Simulation summary

WC predicts that cubic CdS (No. 216) has a volume per atom of 24.5 A^3/atom. When it is measured, the volume is 24.81 Å³/atom (diffraction). DFT-r2SCAN predicts that Rb2NaCoF6 (Fm-3m) has a volume per atom of 14.7 A^3/atom. DFT-PBE gives monoclinic ordered Ga0.75Al0.25N (No. 12) a volume per atom of 9.4 A^3/atom. PET-OMat-S (machine-learned potential) predicts that Cu (Fm-3m) has a volume per atom of 11.8 A^3/atom. In experiments on it, the volume is 11.81 Å³/atom (diffraction).